Calculated properties

Ac2SbI3 in Pc was studied in r2SCAN+D4, where its volume equals 44 A^3/atom.

Within PBE, ordered Sc0.5Ga0.5N in P3m1 is found to have a volume of 13 A^3/atom.

Li4SrP2 in R-3m was studied in LAK, where its volume equals 18 A^3/atom.

Ta3As2O10F in C2 was studied in PBEsol, where its volume equals 15 A^3/atom.

Within r2SCAN+rVV10, Ag3PSe4 in Pmn21 is found to have a volume of 24 A^3/atom.

Experiment gives Ca2Au2Pb (P4/mbm) a volume of 24.72 Å³/atom (293 K, diffraction). Within r2SCAN, Ca2Au2Pb in P4/mbm is found to have a volume of 25 A^3/atom.

Within PBE, Dy2SiTe in R-3m is found to have a volume of 27 A^3/atom.

Within PBE, Be4O(SO4)3 in P-43m is found to have a volume of 17 A^3/atom.

Li5Mn2SbP2 in I4/mmm was studied in r2SCAN+rVV10, where its volume equals 17 A^3/atom.

BiAu3I6 in P-31m was studied in r2SCAN+rVV10, where its volume equals 38 A^3/atom.

Within r2SCAN, CaLa3Bi2 in Immm is found to have a volume of 34 A^3/atom.

Os4Be2Si3 in Amm2 was studied in r2SCAN, where its volume equals 12 A^3/atom.

In experiments on Cs2CuF6 (Fm-3m), the volume is 19.41 Å³/atom (diffraction). Within PBE, Cs2CuF6 in I4/mmm is found to have a volume of 21 A^3/atom.

Within r2SCAN+D4, GeH2Br2 in P21 is found to have a volume of 22 A^3/atom.

Measurements on SrGaSn (P63/mmc) find a volume of 27.91 Å³/atom (diffraction). SrGaSn in P63/mmc was studied in r2SCAN, where its volume equals 28 A^3/atom.

Within r2SCAN, KNi2Te3 in P-3m1 is found to have a volume of 28 A^3/atom.

Zr3Si7C7N3 in P3m1 was studied in PBE, where its volume equals 11 A^3/atom.

Experiment gives Cu3SbS3 (I-43m) a volume of 19.51 Å³/atom (diffraction). Cu3SbS3 in R3c was studied in r2SCAN, where its volume equals 19 A^3/atom.

Ni3AuAs2Se2 in P-3m1 was studied in r2SCAN, where its volume equals 16 A^3/atom.

Co2RhPt2 in I4/mmm was studied in r2SCAN, where its volume equals 14 A^3/atom.

quaternary Heusler CrFeCoAl was studied in r2SCAN, where its volume equals 12 A^3/atom.

Within r2SCAN+U, KAgVF7 in Imma is found to have a volume of 18 A^3/atom.

As measured, CoSe (P63/mmc) has a volume of 15.12 Å³/atom (diffraction). Within PBEsol, cobalt(II) selenide (CoSe) in P63/mmc is found to have a volume of 14 A^3/atom.

Cs2CaSnPo4 in I-42m was studied in r2SCAN+rVV10, where its volume equals 43 A^3/atom.

Li7MoTc5O24 in Pmn21 was studied in r2SCAN, where its volume equals 13 A^3/atom.

Within r2SCAN+rVV10, CaCuAs in P63/mmc is found to have a volume of 20 A^3/atom.

Within r2SCAN, NaPS3 in P21/m is found to have a volume of 24 A^3/atom.

In the lab, LiPO3 (P21/c) shows a volume of 11.91 Å³/atom (diffraction). lithium metaphosphate (LiPO3) in I-42d was studied in HSE06, where its volume equals 11 A^3/atom.

LiAg2SbS3 in Cc was studied in r2SCAN+rVV10, where its volume equals 21 A^3/atom.

Within r2SCAN, TcNiSi in Pnma is found to have a volume of 12 A^3/atom.

Within r2SCAN+D4, CuIrTe2 in P-3m1 is found to have a volume of 20 A^3/atom.

Na2Fe2Se3S in C2 was studied in r2SCAN+rVV10, where its volume equals 25 A^3/atom.